{"formula": "Nb", "sg": "Fm-3m", "xc": "DFT-PBEsol", "volume [Å³/atom]": 18.3, "observed": "Nb (Im-3m): volume 18.56 Å³/atom (diffraction)"}
{"formula": "Li2MgCd", "sg": "P63/mmc", "xc": "DFT-r2SCAN", "volume [Å³/atom]": 21.3}
{"formula": "L10 NiFe", "sg": "P4/mmm", "xc": "EAM (force field)", "volume [Å³/atom]": 11.3, "observed": "volume 11.49 Å³/atom (diffraction)"}
{"formula": "CoAgCu", "sg": "P3m1", "case": "-3% biaxial strain in the (0001) plane", "xc": "EAM (force field)", "volume [Å³/atom]": 13.2}